* Ti4AuZnC2 (P-6m2), boron on the carbon site, 1 of 8 replaced: HSE06 hybrid DFT (remark: doubtful: it includes the strain energy of another functional's geometry) substitution energy 1.5 eV
* LaO2 (C2/m), phosphorus on the oxygen site (5-fold site), 1 of 36 replaced: mTASK net magnetic moment of the simulation cell (spin only) 1 μB, maximum spin magnetic moment on a single atom 0.309 μB
* Sc2TaCo3 (P4/mmm): r2SCAN meta-GGA total magnetic moment per atom 0.4 Bohr magnetons per atom
* Sr5Ge3 (I4/mcm): HSE06 hybrid DFT (remark: doubtful: the average over energy may be far from the value at the Fermi level itself, and can even change the other way) D(E) averaged from about 0.4 eV below to about 0.4 eV above EF 0.367 states/eV per atom
* rubidium polyphosphate (RbPO3) (P21/c), cesium on the rubidium site, 1 of 8 replaced: DFT-LDA (remark: doubtful: it includes the strain energy of another functional's geometry) substitution energy 0.0 eV
* Au2SnBi(11-20) surface (P-6m2), 6.7 Å thick film: DFT (PBEsol) E_surf 0.7 J/m²
* PbSn4S5 (I4), neutral sulfur-on-tin antisite defect, 30-atom simulation cell, with respect to the elemental phases: PET-MAD-S 1.6 (machine-learned potential) ΔEf 0.8 eV
* Sc2NiAs(010) surface (Amm2), 5.5 Å thick film: r2SCAN+rVV10 E_surf 1.9 J/m²
* MgCu2SiS4 (Pmn21), scandium on the copper site, 1 of 8 replaced: HISS (remark: doubtful: this method may have relaxed the cell to another structure than the given one) calculated largest energy gap near the Fermi level 1.977 eV, calculated highest occupied to lowest unoccupied eigenvalue gap 0.873 eV; vs observed: undoped MgCu2SiS4 (Pmn21): optical gap = 3.2 eV (at an unstated temperature, by diffuse reflectance)
* Ba2TaO4 (I4/mmm), (001) surface, 6.6 Å film: r2SCAN meta-GGA workfunction 2.6 eV
* TiPd2Sn (I4/mmm), (100) surface, 6.4 Å film: r2SCAN meta-GGA E_surf 1.5 J/m²
* ScMoB2 (Amm2), (010) surface, 6.5 Å film: rev-vdW-DF2 D(E) averaged from about 0.2 eV below to about 0.2 eV above EF 0.696 states/eV per atom